First-principles data

At the DFT (LDA) level, monoclinic Nb4As3P [#5] shows a mean atomic volume of 16 Å³ per atom.

At the PET-MAD-S 1.6 (machine-learned potential) level, AgGa2PSe2 [I-4m2] shows a mean atomic volume of 23 Å³ per atom.

According to WC, tetragonal Ag2MgSiS4 [#82] has a mean atomic volume of 22 Å³ per atom.

At the SCAN+rVV10 level, orthorhombic PF3 [#40] (at 1.5 gigapascals) (remark: doubtful: the pseudopotential, basis or grid may have caused an error) shows a mean atomic volume of 14 Å³ per atom.

According to DFT-PBEsol, trigonal TlMgO6I [#149] has a mean atomic volume of 12 Å³ per atom.

According to optB88-vdW, orthorhombic AgLa [#63] has a mean atomic volume of 28 Å³ per atom. In experiments on AgLa (Pm-3m), the volume is 26.58 Å³/atom (diffraction).

According to DFT-r2SCAN, LuSc3GaN5 [R3m] has a mean atomic volume of 11 Å³ per atom.

According to DFT-r2SCAN, tetragonal AlZnBS4 [#82] has a mean atomic volume of 19 Å³ per atom.

At the DFT-r2SCAN level, tetragonal PtLaP [#109] shows a mean atomic volume of 21 Å³ per atom.

At the DFT-r2SCAN level, InGa5P3Sb3 [P3m1] (-1% biaxial strain in the (11-20) plane) shows a mean atomic volume of 25 Å³ per atom.

At the SG4 level, PtZnSi [F-43m] shows a mean atomic volume of 16 Å³ per atom.

At the DFT-PBEsol level, tetragonal SnSiO4 [#82] (at 2.5 gigapascals) shows a mean atomic volume of 16 Å³ per atom.